| Formula | Symmetry | measured | Functional | Cell volume per atom [Å3/atom] |
|---|---|---|---|---|
| LiHg2InS4 | Pmn2_1 | - | DFT-HSE06 | 24.4 |
| Au2CuZrTe4 | Fmm2 | - | r2SCAN+rVV10 | 29.9 |
| TaNb2Ge6 | C222 | - | DFT-PBEsol | 15.8 |
| Ca3ScTi2O9 | P-3m1 | - | rMS-RPBEl | 12.6 |
| Mg2Pb3Se3TeS | Imm2 | - | DFT-PBEsol | 26.0 |
| Ba2Bi2S5 | C2/m | - | DFT-r2SCAN | 30.4 |
| Zr4WGe3 | I4/mcm | - | r2SCAN+rVV10 | 18.3 |
| Ru2IrNiAl4 | Pmm2 | - | PET-OMat-S (machine-learned potential) | 13.2 |
| Y3ScRh4Te4 | P-43m | - | DFT-r2SCAN | 22.4 |
| TiNbSi4 | C2/m | - | DFT-PBEsol | 14.3 |
| Pt3S4 | Pm-3n | - | DFT-PBEsol | 19.3 |
| Ti2Rh4NiPd | Cmmm | - | PET-OMat-S (machine-learned potential) | 14.0 |
| Mo3As2P | R32 | - | MS0 | 15.3 |
| Ti2TaCrN3 | C2/m | - | PET-OMat-S (machine-learned potential) | 10.6 |
| tetragonal YNbO4 | I41/a | YNbO4 (C2/c): volume 12.36 Å³/atom (diffraction) | DFT-PBEsol | 12.1 |
| TiCo2Ga3 | Cmcm | - | DFT-r2SCAN | 13.8 |
| Ru5Rh | Cm | - | DFT-PBEsol | 13.3 |
| PdPt3Ni4Ge2Ti2 | I4mm | - | DFT-PBEsol | 13.8 |
| BaCuAs | I4_1md | - | DFT-PBEsol | 23.9 |
| Y6Ga6SeS2 | C2/m | - | DFT-PBEsol | 20.8 |
| Fe13Ir3 | P4/mmm | - | DFT-r2SCAN | 12.5 |
| AgAl3As2Te2 | P-4m2 | - | PET-OMat-S (machine-learned potential) | 27.3 |
| SnGe5 | P2_1/m | - | PET-OMAD-S (machine-learned potential) | 24.7 |
| Ti5PtZn2 | I4/mmm | - | DFT-PBEsol | 15.2 |
| La2PAs | P4/mmm | - | DFT-r2SCAN | 28.8 |
| CsHgBrICl | P2_1/m | - | DFT-PBEsol | 42.0 |
| CsRbCd2SbAs | Imm2 | - | r2SCAN+SOC | 33.7 |
| CaYO2Cl | C2/m | - | SevenNet-l3i5 (machine-learned potential) | 19.5 |
| Sc4PTeS2 | Imma | - | DFT-PBEsol | 19.5 |
| Rb2AuBr4 | P4/mmm | - | vdW-DF3-opt1 | 35.2 |
| Rb3TaS2Se2 | Fmm2 | - | LAK | 35.0 |
| Fe6CoPt | P4/mmm | - | DFT-PBEsol | 11.8 |